First-principles data

According to GGA-PBEsol, the (010) surface of GaAl2P2As in Imm2 (t_film = 3.9 Å) has an ionisation energy of 5.63 eV.
According to DFT-LDA, the (10-10) surface of SnSi5C6 in P31m (t_film = 9.5 Å) has an ionisation energy of 5.88 eV.
At the GGA-PBE level, the (11-20) surface of GeS in R3m (t_film = 3.8 Å) shows an ionisation energy of 5.00 eV. In experiments on GeS (orthorhombic (GeS-type, Pnma)), the ionisation energy is 5.7 eV (photoemission).
At the GGA-PBE level, the (100) surface of HfO2 in P42/nmc (5.3 Å film) shows an ionisation energy of 4.74 eV.
At the DFT-LDA level, the (010) surface of Ga2InP2As in Imm2 (t_film = 18.0 Å) shows an ionisation energy of 5.11 eV.
At the PBE+D3 level, the (100) surface of Zn5SeTe4 in Imm2 (t_film = 8.5 Å) shows an ionisation energy of 5.22 eV.
At the GGA-PBE level, an isolated sheet of GeBi2Te4 in R-3m (2 monolayers) shows an ionisation energy of 4.85 eV.
At the PBE+D3(BJ) level, a sheet of WSeTe in Pnma (1 layer) shows an ionisation energy of 4.76 eV.